Calculated properties

[HSE] Ca2Al2Ge2Te [P63mc]: theoretical least direct gap = 0.57 eV, theoretical band gap with spin-orbit coupling = 0.22 eV
[HSE] CuAmO2 [R-3m, rhombohedral]: theoretical least direct gap = 2.79 eV, theoretical band gap with spin-orbit coupling = 2.21 eV
[HSE] SrGdSiN3 [Cmce, orthorhombic]: theoretical least direct gap = 3.34 eV, theoretical band gap with spin-orbit coupling = 3.06 eV
[HSE] CuMg8Hg2MoTe12 [P1, triclinic]: theoretical least direct gap = 1.08 eV
[HSE] LaBiO4 [C2/c]: theoretical least direct gap = 2.48 eV
[HSE] LiZn2InO4 [I4/mmm, tetragonal]: theoretical least direct gap = 3.88 eV
[HSE] Sr2PbHfSi2O10 [P-1, triclinic]: theoretical least direct gap = 4.27 eV
[HSE] LiTaMoO6 [P-421m, tetragonal]: theoretical least direct gap = 3.95 eV, theoretical band gap with spin-orbit coupling = 3.78 eV, density = 6.26 g/cm³, energy above competing phases = 36 meV/atom
[HSE] Ag2Ta4O11 [R-3c, rhombohedral]: theoretical least direct gap = 4.22 eV, theoretical band gap with spin-orbit coupling = 4.12 eV, density = 9.00 g/cm³, energy above competing phases = -18 meV/atom [experiment: band gap 3.9 eV (powder)]
[HSE] TlVCl3 [P63/mmc, hexagonal]: theoretical least direct gap = 3.55 eV, theoretical band gap with spin-orbit coupling = 3.07 eV
[HSE] LiInSe [R-3m]: theoretical least direct gap = 1.16 eV, theoretical band gap with spin-orbit coupling = 0.63 eV
[HSE] CsAlTe2 [C2/c, monoclinic]: theoretical least direct gap = 3.09 eV, theoretical band gap with spin-orbit coupling = 2.76 eV
[r²SCANh] ThZnAsN [P4/nmm, tetragonal]: theoretical least direct gap = 1.18 eV, theoretical band gap with spin-orbit coupling = 1.04 eV, density = 8.47 g/cm³, energy above competing phases = -162 meV/atom
[HSE] Na2ZnGeO4 [Pc, monoclinic]: theoretical least direct gap = 4.62 eV
[HSE] CuTcO4 [P21/c]: theoretical least direct gap = 1.28 eV
[HSE] CuGaGe2P4 [Pc, monoclinic]: theoretical least direct gap = 1.50 eV, theoretical band gap with spin-orbit coupling = 1.25 eV
[HSE] InS [Cm]: theoretical least direct gap = 0.92 eV [experiment: InS (orthorhombic, Pnnm): smallest direct gap 2.58 eV (single crystal, 10 K, optical absorption)]
[HSE] CsKO [P213, cubic]: theoretical least direct gap = 2.64 eV, theoretical band gap with spin-orbit coupling = 2.63 eV
[HSE] CaHfN2 [I41/amd, tetragonal]: theoretical least direct gap = 1.07 eV, theoretical band gap with spin-orbit coupling = 1.02 eV
[HSE] NaLaOTe [P4/nmm, tetragonal]: theoretical least direct gap = 3.25 eV, theoretical band gap with spin-orbit coupling = 2.64 eV
[HSE] NdGaO3 [Pnma] (remark: 4f levels left out): theoretical least direct gap = 5.63 eV [experiment: smallest direct gap 6.29 eV (generalized ellipsometry)]
[HSE] KNaCaTaAs3 [Pnma, orthorhombic]: theoretical least direct gap = 1.67 eV
[HSE] LiSb3O8 [P21/c, monoclinic]: theoretical least direct gap = 3.15 eV, theoretical band gap with spin-orbit coupling = 3.15 eV, density = 6.14 g/cm³, energy above competing phases = -59 meV/atom
[HSE] Cs2HfTe3 [Cmcm]: theoretical least direct gap = 1.59 eV, theoretical band gap with spin-orbit coupling = 1.51 eV